DFT results

| Formula | Space group | expt. | Method | Formation energy from the elements [eV per atom] |
|---|---|---|---|---|
| CdY2Na2Te5 | P3m1 | - | r2SCAN+rVV10 | -1.35 |
| Mn2Li3GeP | P4mm | - | PBE | -0.36 |
| GdCo4B | P6/mmm | - | r²SCAN | -0.19 |
| Cr2Al2S5 | R-3m | - | r²SCAN | -1.07 |
| CaF2 | Pnma | CaF2 (fluorite, Fm-3m): formation enthalpy = -1219.6 kJ/mol, or -4.2134 eV/atom (298.15 K) | PBE | -3.87 |
| AuCsI2 | I-42m | - | r2SCAN+rVV10 | -0.90 |
| TaOs2B | Cmcm | - | r²SCAN | -0.33 |
| TeO3 | Imma | TeO3 (R-3c): formation enthalpy = -348 kJ/mol (298 K) | r²SCAN | -0.88 |
| LiAg3S2 | Pccm | - | r2SCAN+rVV10 | -0.43 |
| LiSi2BO6 | P1 | - | r²SCAN | -2.81 |
| CuLaS2 | P2_1/c | - | PBE | -1.48 |
| C15 Rh2Sm | - | formation enthalpy = -197 kJ/mol (by direct synthesis calorimetry) | PBE | -0.68 |